Ba2HgS2Br2 (C2/m) | SevenNet-0 (machine-learned potential) | formation energy per atom: -1.66 eV per atom
orthorhombic tridymite (silica) (C2221), pressurized to 1.5 GPa | WC | calculated E_gap: 5.85 eV; vs measured: SiO2 (phase not stated) at ambient pressure: band gap 9.0 eV (300 K)
BaMgTe2 (R3m) | PBEsol+D3(BJ) | lowest zone-center optical phonon frequency (negative if imaginary): 85.33 cm⁻¹
Fe6BSiGe (P-6) | DFT (r2SCAN) | magnetization M: 1.51 μB/atom
Mn2NiAl3 (P4/mmm) | DFT (PBEsol) | near-Fermi-level density of states (DOS, window half-width ≈ 0.2 eV): 0.492 states/eV per atom | spin polarisation near the Fermi level: -31.01 % | G_Hill: 86.56 GPa | Young's modulus (Voigt–Reuss–Hill average): 218.0 GPa | elastic constant C11: 287.3 GPa | elastic constant C12: 76.23 GPa
ordered RbMgAs0.5Sb0.5 (P4mm) | PET-MAD-S 1.6 (machine-learned potential) | lowest zone-center optical phonon frequency (negative if imaginary): 64.82 cm⁻¹
Ge4RuP4 (P1), (001) in-plane biaxial strain of +3%, no out-of-plane cell relaxation | DFT (r2SCAN) | lowest zone-center optical phonon frequency (negative if imaginary): 134.9 cm⁻¹
PH2F3 (Cmcm), at 1 GPa | HSE06+D3 | lowest zone-center optical phonon frequency (negative if imaginary): -34.53 cm⁻¹
LuHAt2 (P63/mmc) | rVV10 | formation energy per atom: -1.03 eV per atom
α-cadmium sulfate (Pmn21), pressurized to 8 GPa | DFT (PBEsol) | cell volume per atom: 11.2 Å^3/atom; vs measured: CdSO4 (Pmn21) at ambient pressure: volume 12.12 Å³/atom (diffraction)
Sr2Au2ZnSi5 (Amm2) | DFT (r2SCAN) | cell volume per atom: 19.7 Å^3/atom
AgAlO2 (silver aluminate) (P63/mmc) | DFT (PBEsol) (remark: doubtful) | hole effective mass mh* harmonically averaged over directions: 3.197 m0